First-principles data

According to PBEsol+U+V (U and V by linear response), KFeO2 in P212121 (element: Fe) has an E_g (PBEsol+U+V) of 3.41 eV. According to PBEsol+U+V (U and V by linear response), the barium manganese oxide BaMnO2 in No. 14 (element: Mn) has an E_g (PBEsol+U+V) of 1.78 eV. At the PBEsol+U+V (U and V by linear response) level, the cobalt fluoride CoF3 in No. 65 (element: Co) shows an E_g (PBEsol+U+V) of 3.60 eV. According to PBEsol+U+V (U and V by linear response), LiNi2O4 in R-3m (element: Ni) has an E_g (PBEsol+U+V) of 0.67 eV. According to PBEsol+U+V (U and V by linear response), the iron osmium oxide FeOsO4 in No. 109 (element: Fe) has an E_g (PBEsol+U+V) of 1.25 eV. According to PBEsol+U+V (U and V by linear response), Mn2O5S in No. 141 (element: Mn) has an E_g (PBEsol+U+V) of 2.91 eV. According to PBEsol+U+V (U and V by linear response), the sodium manganese fluoride NaMn2F5 in No. 2 (element: Mn) has an E_g (PBEsol+U+V) of 3.59 eV. According to PBEsol+U+V (U and V by linear response), spinel MnFe2O4 in Fd-3m (element: Fe) has an E_g (PBEsol+U+V) of 1.94 eV. As measured, MnFe2O4 (Fd-3m) has a band gap of 1.5 eV (nanostructure, 6 nm, diffuse reflectance). According to PBEsol+U+V (U and V by linear response), GaCrV2O6 in R3 (element: V) has an E_g (PBEsol+U+V) of 3.59 eV. At the PBEsol+U+V (U and V by linear response) level, the sodium lithium manganese oxide NaLiMnO2 in No. 115 (element: Mn) shows an E_g (PBEsol+U+V) of 1.47 eV. According to PBEsol+U+V (U and V by linear response), the cesium zinc iron fluoride CsZnFeF6 in No. 74 (element: Fe) has an E_g (PBEsol+U+V) of 3.33 eV. At the PBEsol+U+V (U and V by linear response) level, the silver cobalt chromium sulfide AgCoCrS3 in No. 156 (element: Co) shows an E_g (PBEsol+U+V) of 0.83 eV. According to PBEsol+U+V (U and V by linear response), the cobalt iron fluoride CoFeF6 in No. 10 (element: Co) has an E_g (PBEsol+U+V) of 3.67 eV. At the PBEsol+U+V (U and V by linear response) level, the barium manganese phosphide BaMn2P2 in No. 139 (element: Mn) shows an E_g (PBEsol+U+V) of 0.68 eV. According to PBEsol+U+V (U and V by linear response), the silver vanadium fluoride AgVF7 in No. 4 (element: Ag) has an E_g (PBEsol+U+V) of 2.64 eV. At the PBEsol+U+V (U and V by linear response) level, the iron rhenium oxide Fe2ReO6 in No. 136 (element: Fe) shows an E_g (PBEsol+U+V) of 1.37 eV.